Simulation summary

[r2SCAN+D4] kalininite (ZnCr2S4): m_spin(Cr) = 2.76 Bohr magnetons
[PBE0] LiCrGe2O6 pyroxene: m_spin(Cr) = 2.40 Bohr magnetons [observed: ordered moment 2.33 μB (monoclinic pyroxene, low-temperature, powder, for Cr, neutron diffraction)]
[HSEsol] CrF2 [P21/c, monoclinic]: m_spin(Cr) = 3.09 Bohr magnetons [observed: ordered moment 4 μB (distorted rutile, for Cr)]
[DFT-HSE06] CrAs [Pnma, orthorhombic]: m_spin(Cr) = 3.09 Bohr magnetons, m_spin(As) = 0.00 Bohr magnetons [observed: ordered moment 1.7 μB (MnP type, for Cr)]
[vdW-DF3-opt2] rhombohedral CrBr3: m_spin(Cr) = 2.78 Bohr magnetons [observed: ordered moment 2.83 μB (rhombohedral BiI3 type, for Cr, polarized neutron diffraction)]
[r2SCAN+rVV10] Cr [Im-3m, cubic]: m_spin(Cr) = 2.44 Bohr magnetons [observed: ordered moment 0.59 μB (bcc, spin-density-wave antiferromagnet, for Cr)]
[optB86b-vdW] Cr2N [P-31m]: m_spin(Cr) = 0.00 Bohr magnetons
[MS2] Cr5Si3 [I4/mcm]: m_spin(Cr) = 1.95 Bohr magnetons, m_spin(Si) = 0.02 Bohr magnetons